DFT results

PBE run on AgCrSe2 (space group R3m) finished: lattice constant a = 3.753 Å, lattice constant c = 21.08 Å, density = 6.157 g/cm³, mean distance to the nearest neighbour = 2.547 Å, shortest distance between two atoms = 2.529 Å [expt.: a = 3.682, c = 21.233 Å (hexagonal delafossite-type, polar R3m, 300 K, hexagonal setting, powder X-ray diffraction)]
PET-MAD-S 1.6 (machine-learned potential) run on ordered Hf0.5Ti0.5Si2 (space group C2/m) finished: formation energy = -0.54 eV per atom
SevenNet-l3i5 (machine-learned potential) run on AlGaIn2O6 (space group R3) finished: volume = 11.3 Å³ per atom
r2SCAN run on SbScSeTe2, substitutional Hg impurity at the Sb site (Hg_Sb) in a sheet, 1 in every 7 substituted finished: lattice constant a = 4.113 Å, height between the outermost atoms = 7.170 Å, mean distance from the doped site to its 3 nearest neighbours = 2.631 Å, change in area per atom = -1.598 %
TPSS run on alpha-quartz O2Si (space group P3_221), (0001) surface, 7.3 Å slab finished: theoretical band gap = 3.87 eV [expt.: bulk O2Si (quartz, P3121): band gap = 9.0 eV (approximate)]
PBE run on Ag3Br4Cu (space group P-43m) finished: longitudinal speed of sound in a polycrystal = 2.786 km/s, transverse speed of sound in a polycrystal = 1.076 km/s, elastic Debye temperature = 117.9 K
PBE+D3(BJ) run on CuSnO2 (space group P4mm), sheet, 3 layers (remark: doubtful: the k-mesh, or the interpolation on it, may be too coarse) finished: work function = 5.18 eV
PBE0@PBE run on ordered Hf0.5Zr0.5S2 (space group C2/m), 2D sheet, 2 layers thick finished: ionization potential = 7.22 eV
PBEsol run on Hf2N4NbTa (space group P3m1), neutral Ta-on-Nb antisite (Ta_Nb), vs. pure elements, 32 atoms/cell finished: formation energy = 0.13 eV
PBEsol run on GePbSe2, 2D sheet finished: lattice constant a = 4.112 Å, lattice constant b = 4.333 Å, mean distance to the nearest neighbour = 2.627 Å, height between the outermost atoms = 2.753 Å, mean distance from Pb to its 5 nearest neighbours = 2.945 Å
PBEsol run on Al2AsGa2In2Sb5 (space group Pm) finished: volume = 29.7 Å³ per atom
HSEsol run on ordered Zr0.5Ti0.5O2 (space group I-4m2), (100) surface, 3.9 Å slab finished: theoretical band gap = 5.28 eV [expt.: bulk Zr0.5Ti0.5O2 (alloy, Pbcn): band gap = 3.65 eV (diffuse reflectance at room temperature)]